Simulation summary

1. Pb6SnSe2Te5 (No. 107): hybrid DFT (HSE06) theoretical largest gap near EF 0.856 eV, theoretical highest occupied to lowest unoccupied eigenvalue gap 0.856 eV
2. LiScTi2O6 (lithium scandium titanium oxide) (No. 146), neutral Li_Sc, 40-atom simulation cell: DSH theoretical largest gap near EF 2.942 eV, theoretical highest occupied to lowest unoccupied eigenvalue gap 1.890 eV, net spin magnetization integrated over the cell 2 Bohr magnetons, highest spin magnetic moment among all atomic sites 0.624 Bohr magnetons
3. TiSn3S6Se2 (No. 5), I_Se, 1/4 substitution: DFT (r2SCAN) theoretical largest gap near EF 0.633 eV, theoretical highest occupied to lowest unoccupied eigenvalue gap 0.000 eV
4. Ba2ZnSi2SO6 (No. 1), dopants close together: hybrid DFT (HSE06) theoretical largest gap near EF 4.822 eV, theoretical highest occupied to lowest unoccupied eigenvalue gap 4.822 eV, energy of the pair relative to the two isolated defects 0.843 eV
5. Pb4CdS5 (lead cadmium sulfide) (No. 71), neutral V_Pb (site 2 of 2), 30-atom simulation cell: hybrid DFT (HSE06) theoretical largest gap near EF 1.315 eV, theoretical highest occupied to lowest unoccupied eigenvalue gap 0.000 eV
6. Fr2NaTlCl6 (francium sodium thallium chloride) (No. 225), Br_Cl, x_Br = 16.7%: HSEsol theoretical largest gap near EF 2.707 eV, theoretical highest occupied to lowest unoccupied eigenvalue gap 2.707 eV
7. ZnAl2Se3Te (No. 1), neutral V_Al (site 2 of 2), 35-atom simulation cell: hybrid DFT (HSE06) theoretical largest gap near EF 1.025 eV, theoretical highest occupied to lowest unoccupied eigenvalue gap 0.819 eV, net spin magnetization integrated over the cell 1 Bohr magnetons, highest spin magnetic moment among all atomic sites 0.336 Bohr magnetons
8. Mg2Ga3AlO8 (magnesium gallium aluminum oxide) (No. 160), neutral V_O (next to 1 Al and 3 Ga), 28-atom simulation cell: SCAN0 theoretical largest gap near EF 3.079 eV, theoretical highest occupied to lowest unoccupied eigenvalue gap 3.079 eV
9. Al7As6Sb (No. 8), Si_Al (site 5 of 7), 1/21 substitution: hybrid DFT (HSE06) theoretical largest gap near EF 1.525 eV, theoretical highest occupied to lowest unoccupied eigenvalue gap 0.000 eV
10. Y3CuSnSeS6 (No. 1), pair arrangement: intermediate: DFT (PBEsol) theoretical largest gap near EF 1.536 eV, theoretical highest occupied to lowest unoccupied eigenvalue gap 1.536 eV
11. monoclinic lanthanum tantalate, Pb_Ta, x_Pb = 25%: r2SCANh theoretical largest gap near EF 2.191 eV, theoretical highest occupied to lowest unoccupied eigenvalue gap 1.405 eV, net spin magnetization integrated over the cell 1 Bohr magnetons, highest spin magnetic moment among all atomic sites 0.447 Bohr magnetons
12. ilmenite-type zinc metatitanate (No. 148): TASK theoretical largest gap near EF 3.953 eV, theoretical highest occupied to lowest unoccupied eigenvalue gap 3.953 eV; vs observed: band gap = 3.06 eV
13. In5Ga3As8 (indium gallium arsenide) (No. 6): hybrid DFT (HSE06) theoretical largest gap near EF 0.546 eV, theoretical highest occupied to lowest unoccupied eigenvalue gap 0.546 eV
14. Rb4Cl3Br (No. 139), Ba_Rb (next to 2 Br and 4 Cl), 1/16 substitution: RS-DDH (remark: doubtful: the k-mesh, or the interpolation on it, may be too coarse) theoretical largest gap near EF 6.248 eV, net spin magnetization integrated over the cell 1 Bohr magnetons
15. SrSiO3 (Pm-3m), H substituting for O, 1 in 24: MS1 theoretical largest gap near EF 2.315 eV, theoretical highest occupied to lowest unoccupied eigenvalue gap 0.809 eV
16. YSc3In3N7 (Cm), Sn substituting for In (site 2 of 3), 1 in 9: hybrid DFT (HSE06) theoretical largest gap near EF 2.374 eV, theoretical highest occupied to lowest unoccupied eigenvalue gap 0.000 eV
17. spinel magnesium indium selenide: hybrid DFT (HSE06) theoretical largest gap near EF 1.763 eV, theoretical highest occupied to lowest unoccupied eigenvalue gap 1.763 eV
18. rutile nickel fluoride (No. 136), Cl_F, 1/16 substitution: r2SCAN+rVV10 theoretical largest gap near EF 2.800 eV, theoretical highest occupied to lowest unoccupied eigenvalue gap 2.800 eV; vs observed: undoped NiF2 (P42/mnm): band gap = 9.0 eV
19. Ba2MgF6 (barium magnesium fluoride) (No. 164), neutral O_i, 27-atom simulation cell: DFT (LDA) theoretical largest gap near EF 3.550 eV, theoretical highest occupied to lowest unoccupied eigenvalue gap 3.550 eV
20. tetragonal SrHfO3 (I4/mcm), Zr substituting for Sr, 1 in 8: RS-DDH theoretical largest gap near EF 4.160 eV, theoretical highest occupied to lowest unoccupied eigenvalue gap 1.752 eV, net spin magnetization integrated over the cell 2 Bohr magnetons, highest spin magnetic moment among all atomic sites 0.965 Bohr magnetons; vs observed: undoped SrHfO3 (cubic perovskite, Pm-3m): band gap = 6.1 eV
21. Sr3Sc2Cu2O5Se2 (No. 139): B3PW91 theoretical largest gap near EF 3.093 eV, theoretical highest occupied to lowest unoccupied eigenvalue gap 3.093 eV; vs observed: band gap = 2.9 eV
22. Y2Sc3AlN6 (yttrium scandium aluminum nitride) (No. 6): evGW@r2SCAN theoretical largest gap near EF 0.949 eV, theoretical highest occupied to lowest unoccupied eigenvalue gap 0.949 eV
23. anorpiment (arsenic trisulfide), Sb_S (site 5 of 6), 1/24 substitution: r2SCAN0 theoretical largest gap near EF 2.395 eV, theoretical highest occupied to lowest unoccupied eigenvalue gap 2.395 eV, net spin magnetization integrated over the cell 1 Bohr magnetons, highest spin magnetic moment among all atomic sites 0.404 Bohr magnetons; vs observed: undoped As2S3 (phase not stated): band gap = 2.6 eV
24. Ag6TaNbTe8 (silver tantalum niobium telluride) (No. 115), Ni_Ag (site 1 of 3), 1/12 substitution: DFT (r2SCAN) theoretical largest gap near EF 0.986 eV, theoretical highest occupied to lowest unoccupied eigenvalue gap 0.000 eV
25. Pb4S2SeTe (No. 5), neutral S_Te, 32-atom simulation cell: PBE0-1/3 theoretical largest gap near EF 1.982 eV, theoretical highest occupied to lowest unoccupied eigenvalue gap 1.982 eV
26. Na2Al2SSe3 (No. 5), Br_S, 1/6 substitution: hybrid DFT (HSE06) theoretical largest gap near EF 3.223 eV, theoretical highest occupied to lowest unoccupied eigenvalue gap 0.000 eV
27. MgCdZn2O4 (magnesium cadmium zinc oxide) (No. 111), neutral Cd_Zn, 32-atom simulation cell: hybrid DFT (HSE06) theoretical largest gap near EF 2.331 eV, theoretical highest occupied to lowest unoccupied eigenvalue gap 2.331 eV
28. Y3ScO6 (yttrium scandium oxide) (No. 148), Al_Sc (site 1 of 2), 1/4 substitution: hybrid DFT (HSE06) theoretical largest gap near EF 6.195 eV, theoretical highest occupied to lowest unoccupied eigenvalue gap 6.195 eV
29. Ga4Al2N5P (No. 8): r2SCAN0 theoretical largest gap near EF 1.885 eV, theoretical highest occupied to lowest unoccupied eigenvalue gap 1.885 eV
30. CdP2 (Pna21), Sn substituting for P (site 2 of 2), 1 in 16: hybrid DFT (HSE06) theoretical largest gap near EF 1.198 eV, theoretical highest occupied to lowest unoccupied eigenvalue gap 0.000 eV; vs observed: undoped CdP2 (phase not stated): band gap = 1.93 eV (approximate)
31. GeBiTe3 (No. 162), Sn_Bi, 1/6 substitution: HSE06+D3(BJ) theoretical largest gap near EF 0.465 eV, theoretical highest occupied to lowest unoccupied eigenvalue gap 0.000 eV
32. C40 chromium disilicide: WC theoretical largest gap near EF 0.343 eV, theoretical highest occupied to lowest unoccupied eigenvalue gap 0.343 eV; vs observed: band gap = 0.35 eV (C40, thermal gap, resistivity and Hall effect)